Calculated properties

Calculations on lanthanum aluminum oxide (LaAlO$_{3}$) [P2$_{1}$/m, no. 11] with DFT (r2SCAN) yield a calculated minimum vertical band gap of 4.824 eV. In the lab, LaAlO3 (perovskite, R-3c) shows a band gap of 5.6 eV.
Calculations on alpha-TiNBr [Pmmn] with r²SCAN+D3(BJ) yield a calculated minimum vertical band gap of 0.926 eV.
Calculations on CaCdO$_{2}$ [P4/mmm, no. 123] with WC yield a calculated minimum vertical band gap of 1.139 eV. As measured, Cd0.5Ca0.5O (alloy, Fm-3m) has an optical gap of 2.83 eV.
Calculations on Lu$_{2}$PbI$_{2}$ [R$\bar{3}$m, no. 166] (ε$_{biax}$ = -0.75% in the (0001) plane) with r²SCAN+D3(BJ) yield a calculated minimum vertical band gap of 0.858 eV.
Calculations on SrZnOTe [P6$_{3}$mc, no. 186] with DFT (r2SCAN) yield a calculated minimum vertical band gap of 2.480 eV.
With N12-SX, we obtain for barium zinc oxide (BaZnO$_{2}$) [Cmcm, no. 63] (ε$_{biax}$ = +2% in the (010) plane) a calculated minimum vertical band gap of 3.842 eV.
With DFT (LDA), we obtain for Tl$_{3}$SbSe$_{3}$ [R3m, no. 160] a calculated minimum vertical band gap of 0.783 eV.
With WC, we obtain for K2MgCdAs2 [P-4m2] a calculated minimum vertical band gap of 0.565 eV.
With DFT (PBEsol), we obtain for YSc$_{3}$In$_{2}$N$_{6}$ [P3m1, no. 156] (+4.5% biaxial strain in (10$\bar{1}$0), no Poisson relaxation) a calculated minimum vertical band gap of 0.861 eV.
With vdW-DF3-opt2, we obtain for beta-trisilicon tetranitride ([0001]–[11$\bar{2}$0] shear strain: +3.38%) a calculated minimum vertical band gap of 4.493 eV. Experimentally, unstrained Si3N4 (c (cubic), Fd-3m) has a band gap of 4.8 eV.
With B1WC, we obtain for Be4SeO7 [F-43m] a calculated minimum vertical band gap of 1.704 eV.
With hybrid DFT (HSE06), we obtain for BaPdPt$_{2}$O$_{6}$ [Cmmm, no. 65] (remark: doubtful) a calculated minimum vertical band gap of 1.373 eV.
With N12, we obtain for ordered CsMgAs$_{0.5}$Sb$_{0.5}$ [P4mm, no. 99] a calculated minimum vertical band gap of 0.957 eV.
With hybrid DFT (HSE06), we obtain for ordered Sc$_{0.5}$In$_{0.5}$N [P$\bar{4}$m2, no. 115] a calculated minimum vertical band gap of 2.924 eV.
Calculations on Na$_{2}$HgSnCl$_{6}$ [R3, no. 146] with r²SCANh yield a calculated minimum vertical band gap of 2.880 eV.
With GW (G0W0@r²SCAN), we obtain for Ba$_{2}$ScSbO$_{6}$ [Fm$\bar{3}$m, no. 225] a calculated minimum vertical band gap of 5.923 eV. Measurements on Ba2ScSbO6 (Fm-3m) find a band gap of 4.2 eV (powder, diffuse reflectance).